PBEsol gives Ce2AsCl2I (space group P4mm) a formation enthalpy of -1.6 eV atom⁻¹.
HSEsol predicts that Ru₃Co₂ (space group I4/mmm, #139) has a calculated E_g of 0.0 eV.
PBEsol gives Ba₂SrHf₃O₉ (space group P4/mmm, #123) (remark: doubtful) a hole effective mass m_h* harmonically averaged over directions of 1.262 m0.
mBJ predicts that Hg₄Mg₂SeTe₅ (space group Cm, #8) has a calculated E_g of 0.7 eV.
rVV10 gives C₆N₆O₃ (space group P2₁/c, #14) (pressure: 6 GPa) a volume of 10 A^3/atom. As measured, C6N6O3 (P21/c) at ambient pressure has a volume of 13.90 Å³/atom (293 K, diffraction).
PBEsol predicts that Pb₅Si₄C (space group Imm2, #44) (cell parameters taken from Sn₅Si₄C) has an electronic density of states near the Fermi level (within about 0.2 eV) of 0.411 states/eV per atom.
r2SCAN gives Pd₅Cu₃ (space group P4/mmm, #123) an electronic density of states near the Fermi level (within about 0.2 eV) of 0.946 states/eV per atom, a modulus of rigidity (Hill average) of 53.43 GPa, a Hill-averaged Young's modulus of 145.6 GPa, an elastic constant C11 of 254.3 GPa, an elastic constant C12 of 116.5 GPa and an elastic constant C13 of 162.7 GPa.
HSE06 gives CsMnI₃ (space group Pm3̄m, #221) a density ρ of 4.713 g/cm3, a mean nearest-neighbour (NN) spacing of 3.168 Å, a unit-cell parameter a of 5.851 Å and an average I-site bond length (2 nearest neighbors) of 2.925 Å.
HSE06 predicts that Co₃AlNi₄ (space group P2/m, #10) has a magnetic moment of 1.0 Bohr magnetons per atom.
PET-OMAD-S (machine-learned potential) predicts that As₄GeS₈ (space group F4̄3m, #216) (pressure: 4.5 GPa) has a volume of 20 A^3/atom.
HSE06 gives BaCaAg₂As₂ (space group P3̄m1, #164) a volume of 25 A^3/atom.
PET-MAD-S 1.6 (machine-learned potential) gives VMoSiC₃ (space group P3m1, #156) a lowest zone-center optical phonon frequency (negative if imaginary) of 121.8 cm⁻¹.
PBEsol predicts that Ta₃TiC₂Si₂ (space group P3m1, #156) has a bulk modulus B_0 of 218 GPa.
HSE06 gives RbAg₂TlSe₂ (space group C2/m, #12) a calculated E_g of 1.2 eV.
TPSS predicts that Sc5Ag4In (space group P4/mmm) (remark: doubtful: it includes the strain energy of another functional's geometry) has a formation enthalpy of -0.3 eV atom⁻¹.
M11-L predicts that Al₅PAs₂Sb₂ (space group I4̄m2, #119) (cell parameters taken from Ga₅PAs₂Sb₂) has an electron effective mass m* of 0.29 m0.
HSE06 predicts that CaZn₂Ga (space group R3̄m, #166) has an elastic constant C33 of 54.82 GPa, an elastic constant C44 of 19.40 GPa, a Poisson's ratio ν_H in the Hill approximation of 0.274, an aggregate compressional wave velocity V_P of 4.060 km s⁻¹, a shear sound speed (polycrystalline) of 2.265 km s⁻¹ and a θ_D from elastic constants of 269.9 K.
r2SCAN predicts that NbTaCo3Ir (space group R3m) has an electronic density of states near the Fermi level (within about 0.2 eV) of 0.948 states/eV per atom, a near-E_F spin polarization of -18.47 % and a highest spin moment of any atom of 1.685 μ_B.
r2SCAN gives Ga₂NP (space group R3m, #160) (pressure: 8 GPa) a calculated E_g of 0.0 eV.
AM05 predicts that HfPd3Si5 (space group Imm2) (remark: doubtful: it includes the strain energy of another functional's geometry) has a formation enthalpy of -0.4 eV atom⁻¹.
r2SCAN gives Co6PtPd (space group Cm) an electronic density of states near the Fermi level (within about 0.4 eV) of 0.821 states/eV per atom, a near-E_F spin polarization of -70.55 % and a highest spin moment of any atom of 2.091 μ_B.
PBEsol gives Pd₇Ni₂Sn₂Sb (space group P3̄m1, #164) (pressure: 12 GPa) a volume of 14 A^3/atom.
PBEsol predicts that In₅GaAs₂Sb₄ (space group Pm, #6) (remark: doubtful) has an electronic density of states near the Fermi level (within about 0.4 eV) of 0.464 states/eV per atom.
PET-OMat-S (machine-learned potential) gives Ba₂AuCuAs₂ (space group P6̄m2, #187) a formation enthalpy of -0.8 eV atom⁻¹.
r2SCAN gives Ba₆Ni₅O₁₅ (space group R32, #155) ((101̄0) in-plane biaxial strain of -1%) a magnetic moment of 0.1 Bohr magnetons per atom.
r2SCAN gives Nb₆AlGaC₂ (space group Amm2, #38) ((010) in-plane biaxial strain of +1%) a volume of 15 A^3/atom.
LDA gives Sr₂TiPtO₆ (space group I4/m, #87) a calculated E_g of 1.0 eV.
PET-OMAD-S (machine-learned potential) gives Sn₇S₂Se₂Te₃ (space group C2/m, #12) ([100] axis strained uniaxially by -3%) a volume of 27 A^3/atom.
PBEsol predicts that La₂PAs (space group P4/mmm, #123) has a lowest zone-center optical phonon frequency (negative if imaginary) of 83.28 cm⁻¹.
LDA predicts that C7H6N2 (space group P21) (at 0.5 GPa) (remark: doubtful) has an electron effective mass m* of 3.12 m0.
HSE06 gives BaNiO₂ (space group P3₁21, #152) (magnetic moments in a 120° arrangement) (remark: doubtful) a magnetic energy difference E − E(FM start) of 17.87 meV per Ni atom.
rVV10 gives C10H10O4S2 (space group P-1) (at 8 GPa) a hole effective mass m_h* harmonically averaged over directions of 1.032 m0.